MACE-MPA-0 (machine-learned potential) run on Zn3HgSSe3 [Pm] finished: volume = 24.5 Å³ per atom
GGA-PBEsol run on Ba₆MgPbO₂ (barium magnesium lead oxide) [Fm3̄m] finished: volume = 32.3 Å³ per atom
PET-OMat-S (machine-learned potential) run on Cr₄Mo₂NbZrC₄ [I4mm] finished: volume = 11.6 Å³ per atom
GGA-PBEsol run on WIr₈ intermetallic [I4/mmm] finished: volume = 14.2 Å³ per atom
SOGGA run on Pd₂Cu₃Ag₂ intermetallic [Cm] finished: volume = 13.7 Å³ per atom
r²SCAN run on Rh₂Pt₇ intermetallic [P3̄1m] finished: volume = 14.9 Å³ per atom
GGA-PBEsol run on Y₆AlTe₂ (yttrium aluminum telluride) [P6̄2m] finished: volume = 27.0 Å³ per atom
GAM run on Hg₂ZnMgSeTe₃ [Pmm2] finished: volume = 34.4 Å³ per atom
r²SCAN run on HfNbInC (hafnium niobium indium carbide) [P3̄m1] finished: volume = 16.7 Å³ per atom
MACE-MPA-0 (machine-learned potential) run on EuRhAl₄Ge₂ (europium rhodium aluminum germanide) [P4/mmm] finished: volume = 18.9 Å³ per atom
GGA-PBEsol run on ZrFeGa [P-62m] finished: volume = 15.1 Å³ per atom
PET-OMat-S+D3(BJ) (machine-learned potential) run on Zr₂Br₃ClI₄ [P1] finished: volume = 35.6 Å³ per atom
GGA-PBEsol run on In3Ga3P2As4 [C222] finished: volume = 24.4 Å³ per atom
MACE-MPA-0 (machine-learned potential) run on LaMnRuP₂ (lanthanum manganese ruthenium phosphide) [I4̄m2] (remark: doubtful: it relaxed to a cell whose proportions differ from the given one's by over 8%) finished: volume = 16.8 Å³ per atom
PET-OMAD-S (machine-learned potential) run on Ca₅Mg intermetallic [P6̄m2] finished: volume = 37.7 Å³ per atom
GGA-PBEsol run on Ru₃IrS₈ (ruthenium iridium sulfide) [R3̄] finished: volume = 14.6 Å³ per atom
MACE-MPA-0 (machine-learned potential) run on Sc₃Zn₄SnSi (scandium zinc tin silicide) [P6̄] finished: volume = 18.1 Å³ per atom
PET-MAD-S 1.6 (machine-learned potential) run on BiSb₂Au₃F₁₈ [Immm] finished: volume = 21.4 Å³ per atom
Stillinger-Weber (force field) run on Zn3Hg5Se4Te4 [Cm] finished: volume = 28.7 Å³ per atom
HSE06 run on BeCdSe2 [Pmn21] finished: volume = 22.2 Å³ per atom
MS0 run on ordered Ta₀.₅Nb₀.₅W [P4mm] finished: volume = 16.5 Å³ per atom
r²SCAN run on Sn₂Pb₄S₂TeSe₃ [Amm2] finished: volume = 29.6 Å³ per atom
LDA run on sphalerite ZnTe finished: volume = 27.3 Å³ per atom; vs experiment: volume = 28.22 Å³/atom (diffraction)
HISS run on BaCu₂Al intermetallic [C2/m] finished: volume = 23.5 Å³ per atom